Computed values

Within r²SCAN+SOC, C<sub>4</sub>H<sub>10</sub>N<sub>14</sub>O<sub>3</sub> [#2] is found to have a valence-band spin splitting of 0.00 meV, a VB spin-splitting coefficient α of 0.00 eV Å, a spin-splitting energy ΔE (CB) of 0.00 meV and a spin-splitting parameter α of the conduction band of 0.00 eV Å.
BaYbCu2P2 [P-3m1] was studied in r²SCAN, where its atomic volume equals 20 Å3/atom.
Within r²SCAN, Sr2(SO3)(SO4) [Cm] is found to have an energy offset between the first and second valence bands of 0.88 eV.
In experiments on MnFe4B2P (alloy, tetragonal Cr5B3 type, I4/mcm), the saturation moment per atom is 0.9387 μB (5 K, SQUID magnetometry). Within r²SCAN+SOC, MnFe4B2P [I4/mcm] is found to have a magnetic anisotropy constant K of -0.48 MJ/m³, a magnetocrystalline anisotropy energy of -0.047 meV per magnetic atom and a spin contribution to the magnetization of 1.68 T.